First-principles data

Crystal; Space group; System; experiment; Method; Remark; Volume [A^3/atom]
KLiSnS2; C2/m; -; -; PBEsol+D3; -; 25
MoN; P63/mmc; (11-20) plane strained biaxially by +1.2%; unstrained MoN (P63mc): volume = 10.01 Å³/atom (diffraction); DFT-PBEsol; -; 10
1T-PtS2; -; -; volume = 18.26 Å³/atom (diffraction); GFN1-xTB (tight binding); doubtful: it relaxed to a cell whose proportions differ from the given one's by over 8%; 16
L12 Pt3Pb; -; -; volume = 16.71 Å³/atom (diffraction); PET-MAD-S 1.6 (machine-learned potential); -; 17
SrGeN2; I-42d; -; -; DFT-PBEsol; -; 14
Cd5OTe4; I-4m2; -; -; DFT-r2SCAN; -; 30
SiSSe; Ima2; +1% biaxial strain in the (010) plane; -; SCAN+rVV10; doubtful: it relaxed to a cell whose proportions differ from the given one's by over 8%; 27
skippenite (Bi2Se2Te); R-3m; (0001) plane strained biaxially by -0.75%; unstrained Bi2Se2Te (R-3m): volume = 29.43 Å³/atom (diffraction); HSE06+D3(BJ); -; 29
BeHg3Te4; P-43m; -; -; DFT-PBEsol; -; 31
SrCuPF; P4/nmm; -; -; DFT-r2SCAN; -; 17
MgScZr; I4mm; -; -; LAK; -; 24
SiGe7; P-4m2; at 4 gigapascals; -; DFT-r2SCAN; -; 21
BaPt3; R-3m; -; -; vdW-DF-cx; -; 24
MgLuNO; P4/mmm; -; -; MACE-MPA-0 (machine-learned potential); -; 12
zinc-blende ZnSe; F-43m; (110) plane strained biaxially by -1%; unstrained ZnSe (F-43m): volume = 22.76 Å³/atom (diffraction); DFT-PBEsol; -; 22
CaMgSbI; R-3m; -; -; PET-OMat-S+D3(BJ) (machine-learned potential); -; 32
eta-Ti3N2; -; -; -; HISS; -; 11
AgZnAsSe4; I-4; -; -; r2SCAN+D3(BJ)-ATM; -; 24
Co5Pt; Cmmm; -; -; DFT-HSE06; -; 13
TiNbZn6; P4/mmm; -; -; DFT-PBEsol; -; 14
KSrHgBi; F-43m; -; -; DFT-PBEsol; -; 33
SrMg4Sc; F-43m; -; -; BEEF-vdW; -; 27
Nb2Ru; Fmmm; -; -; OFR2; -; 16
Y4AsP2Se; P2/m; (001) plane strained biaxially by +1.5%; -; rev-vdW-DF2; -; 24
Hf2Si; I4/mcm; -; -; DFT-HSE06; -; 19
Ba2MgS2Cl2; I4/mmm; -; -; PET-OMat-S+D3(BJ) (machine-learned potential); -; 27
Y2SiAlC; P4/mmm; -; -; DFT-PBEsol; -; 18
Rb2KTeH; P4/mmm; +3% strain applied along the [100] axis; -; DFT-PBEsol; -; 33
η-AuSn4; Ccce; -; AuSn4 (Aea2): volume = 24.84 Å³/atom (diffraction); WC; -; 25
PtSe2; R-3m; at 1 gigapascals; PtSe2 (P-3m1) at ambient pressure: volume = 20.18 Å³/atom (diffraction); HSE06+D3(BJ); -; 21
NbMoTe4; P-6m2; -; -; r2SCAN+rVV10; -; 26
chalcopyrite AgInSe2; I-42d; -; volume = 27.00 Å³/atom (diffraction); DFT-PBEsol; -; 27